Calculated properties

crystal, symmetry, system, method, result, experiment
SrGaN, P4/nmm, -3% uniaxial strain along [100], optB88-vdW, mean atomic volume 19 Å³ per atom, -
tetragonal rutile tin(IV) oxide, -, +3.6% biaxial strain in the (110) plane, r2SCAN meta-GGA, theoretical band gap Eg 1.0 eV, unstrained SnO2 (P42/mnm): band gap 3.5 eV (approximate)
r-boron nitride, -, +3% uniaxial strain along [11-20], HSE06 hybrid DFT, theoretical band gap Eg 5.2 eV, "unstrained BN (3-layer polytype, R3m): optical gap 5.95 eV (8 K, micro-photoluminescence)"
Ba2La4SO7, R3m, -, HSE06 hybrid DFT, lowest zone-center optical phonon frequency (negative if imaginary) 52.86 cm⁻¹, -